Simulation summary

Calculations on BeSnSSe (P3m1, #156) with WC yield a calculated band gap of 0.94 eV.
Calculations on zirconium(IV) carbide (P6/mmm, #191) with TM yield a volume of 13.4 Å³/atom. Experimentally, ZrC (Fm-3m) has a volume of 12.98 Å³/atom (298 K, diffraction).
Calculations on Rh2Sn3Si (Fmm2) with WC yield a calculated band gap of 0.00 eV.
With LDA, we obtain for MgInNO (Pmc2_1, #26) a formation energy of -1.47 eV/atom.
Calculations on BiNO2F6 (Cmmm, #65) (at 3 GPa) with r2SCAN+D3(BJ) yield a volume of 12.5 Å³/atom.
Calculations on RbNaMgSe2 (I-4m2, #119) with PBEsol yield a lowest optical phonon at the zone centre (negative if imaginary) of 39.69 cm⁻¹, a mean electronic relative permittivity of 4.341, a long-wavelength refractive index (mean over directions) of 2.083 and a birefringence (extraordinary less ordinary index) of -0.067.
With r2SCAN, we obtain for zinc-blende gallium monophosphide a formation energy of -0.52 eV/atom. In the lab, it shows a formation enthalpy of -100 kJ/mol (298 K, thermochemical tables).
With PBEsol, we obtain for vanadium(II) oxide (P4/nmm, #129) a bulk modulus of 246 GPa.
With r2SCAN, we obtain for MgB (R-3m, #166) a resistivity times mean free path, ρλ (in the basal plane) of 11.61 10⁻¹⁶ Ω m² and a resistivity times mean free path, ρλ (along c) of 19.52 10⁻¹⁶ Ω m².
Calculations on Ir3NiSi2 (P-4m2, #115) with PBEsol yield a volume of 14.1 Å³/atom.
With DD-r2SCANH, we obtain for Li3PO4 (I-42m) a calculated smallest direct gap of 11.19 eV. Experimentally, Li3PO4 (γ, Pnma) has a band gap of 8.0 eV (single crystal).
With PET-MAD-S 1.6 (machine-learned potential), we obtain for ordered K0.5Na0.5Se3At (R3, #146) a lowest optical phonon at the zone centre (negative if imaginary) of 15.00 cm⁻¹.